Simulation summary

## NaBiAsBr (R3m), neutral point defect V_Br, supercell size: 28 atoms, reference: pure elements
PBE+D3(BJ) results
remark: doubtful
formation energy: 3.10 eV

## WSiGe (P3212), (0001) slab, d_slab = 6.7 Å
r2SCAN meta-GGA results
work function: 4.36 eV

## MnP-type NiSi (Pnma), (001) slab, d_slab = 14.1 Å
RPBE results
work function: 4.43 eV
lab value: NiSi (Pnma): work function 4.82 eV

## Al2NP (R3m)
HSE06 hybrid DFT results
calculated band gap: 0.22 eV

## orthorhombic GeS (Pnma), sheet, 3 layers
DFT-LDA results
calculated band gap: 1.28 eV
lab value: GeS (Pnma): band gap 1.6 eV (nanostructure, 60 layers, absorption edge)

## SnCuO2 (P4mm), free-standing 2D crystal, number of layers: 1
DFT-LDA results
remark: doubtful
work function: 5.10 eV

## 2H-TaS2 (P63/mmc), free-standing 2D crystal, 2 layers thick
PBE+D3(BJ) results
mean distance to the nearest neighbour: 2.469 Å
height between the outermost atoms: 9.167 Å
mean spacing of the layers: 6.029 Å

## NbWCN (P3m1), (11-20) slab, d_slab = 5.8 Å
DFT (PBEsol) results
density of states within about 0.2 eV of the Fermi level: 0.630 states/eV per atom

## Ti3WSi8 (Pm), point defect Al_Si (next to 4 Si and 4 Ti), on 1 of 32 sublattice sites
r2SCAN meta-GGA results
density of states within about 0.4 eV of the Fermi level: 0.367 states/eV per atom

## Nb2CN (R-3m), (10-10) slab, d_slab = 4.5 Å
DFT (PBEsol) results
surface energy: 3.05 J/m²

## Zn2SeTe (R3m), Sb substituting for Se, 1 in 7
DFT-LDA results
remark: doubtful: it includes the strain energy of another functional's geometry
substitution energy: 1.99 eV

## PdNiGeSi (Pmn21), (010) slab, d_slab = 5.5 Å
DFT (PBE) results
density of states within about 0.2 eV of the Fermi level: 0.584 states/eV per atom

## Ni2AuSn (Cmcm), (001) slab, d_slab = 6.5 Å
DFT (PBE) results
work function: 4.74 eV

## zinc-blende SiGe (F-43m), (110) surface, 4.0 Å film, hydrogen-capped
DFT-LDA results
electron affinity: 3.08 eV

## Li2TeO3 (C2/c), sheet, 1 layer
MACE-MPA-0+D3(BJ) (machine-learned potential) results
cleavage energy: 0.38 J/m²

## CdIn2Se4 (I-42m), (101) slab, d_slab = 5.3 Å
HSE06@PBE results
calculated smallest direct gap: 2.149 eV
lab value: bulk CdIn2Se4 (α, P-42m): smallest direct gap 1.64 eV (optical absorption)

## InGaS3 (R3c)
PBE+D3 results
remark: doubtful: it includes the strain energy of another functional's geometry
formation energy: -0.67 eV per atom

## In2Al2BAs5 (P1)
HSE06@PBE results
calculated widest gap near the Fermi level: 1.041 eV
calculated gap between filled and empty levels: 1.041 eV

## RhAsI, free-standing 2D crystal
DFT (PBEsol) results
remark: doubtful
density of states within about 0.4 eV of the Fermi level: 0.580 states/eV per atom

## Cd4Se3Te (P4/mmm), Sb substituting for Te, 1 in 4
MACE-MPA-0 (machine-learned potential) results
substitution energy: 0.86 eV

## wurtzite BP, (10-10) slab, d_slab = 5.5 Å
PET-OMAD-S (machine-learned potential) results
surface energy: 1.69 J/m²

## In3PAs2 (I-4m2), Pb substituting for In (next to 4 As), under -1.5% of biaxial strain in the (001) plane, 16.7% Pb
r2SCAN meta-GGA results
remark: doubtful
net spin moment of the cell: 0.376 μB
largest spin moment on one atom: 0.037 μB

## TiAs (P63/mmc), P substituting for As (site 2 of 2), 1 in 16
MACE-MPA-0 (machine-learned potential) results
substitution energy: -0.29 eV

## Li3Ag3Sn2 (Pmm2), point defect Bi_Sn (site 1 of 2), on 1 of 8 sublattice sites
r2SCAN+SOC results
density of states within about 0.4 eV of the Fermi level: 0.254 states/eV per atom